DFT results

Calculations on Zn2SnGeAs4 in I-4 with r2SCAN+D3(BJ) yield a ΔH_f of -0.23 eV/atom. Calculations on the (111) surface of TaH2 in Fm-3m (10.4 Å film) with r2SCAN meta-GGA yield a D(E) averaged from about 0.2 eV below to about 0.2 eV above E_F of 0.438 states/eV per atom. Calculations on Se substituting for Te in rock-salt GaTe in Fm-3m (1 in 16) with DFT-LDA yield a D(E) averaged from about 0.4 eV below to about 0.4 eV above E_F of 0.367 states/eV per atom. Calculations on triclinic SnLi2Na2O4 in #2 with HSE06 hybrid DFT yield a strong-absorption onset (α = 10 μm⁻¹) of 5.148 eV, a reflectance at 589 nm of 6.602 %, a refractive index at 589 nm of 1.692, an Im(ñ) at 589 nm of 0.000, a refractive index at 193 nm of 1.912 and an Im(ñ) at 193 nm of 0.347. Experiment gives ZrGe (Pnma) a band gap of 0 eV (metallic, no gap). With DFT (PBEsol), we obtain for orthorhombic ZrGe in #63 a calculated bandgap energy of 0.00 eV. Calculations on a neutral vacant As site (Va_As) (site 3 of 6) in triclinic GaIn6As6Sb in #1 (28-atom cell, from the pure elements) with DFT-LDA (remark: doubtful: it includes the strain energy of another functional's geometry) yield a formation energy E_f of 2.65 eV. In the lab, MgGeN2 (Pna21) shows a band gap of 4.28 eV (film, optical transmittance). With HSE06 hybrid DFT, we obtain for a Co-on-Ge substitution (Co_Ge) in wurtzite-derived MgGeN2 (1 in 8) a calculated widest DOS gap near the Fermi level E_F of 2.378 eV, a calculated HOMO-LUMO energy gap ΔE_HL of 2.378 eV, a net magnetic moment of the simulation cell (spin only) of 5 Bohr magnetons and a largest atomic spin magnetic moment of 3.068 Bohr magnetons. Calculations on a neutral vacant S site (Va_S) in trigonal MnS2O6F2 in #147 (33-atom cell, from the pure elements) with HSE06 hybrid DFT (remark: doubtful: it includes the strain energy of another functional's geometry) yield a formation energy E_f of 12.64 eV. With HSE06 hybrid DFT, we obtain for a neutral vacant K site (Va_K) in rhombohedral InKH in #166 (24-atom cell) a calculated HOMO-LUMO energy gap ΔE_HL of 0.000 eV. Calculations on a neutral In-on-Au antisite (site 2 of 6) in Au12AgIn3 in Amm2 (32-atom cell, from the pure elements) with PET-OMat-S (machine-learned potential) yield a formation energy E_f of -0.09 eV. Calculations on hexagonal ZnBa in #194 with r2SCAN meta-GGA yield a D(E) averaged from about 0.2 eV below to about 0.2 eV above E_F of 0.797 states/eV per atom. With DFT (PBEsol), we obtain for tetragonal Al5NiPd4 in #123 a volume per atom of 13.6 A^3/atom.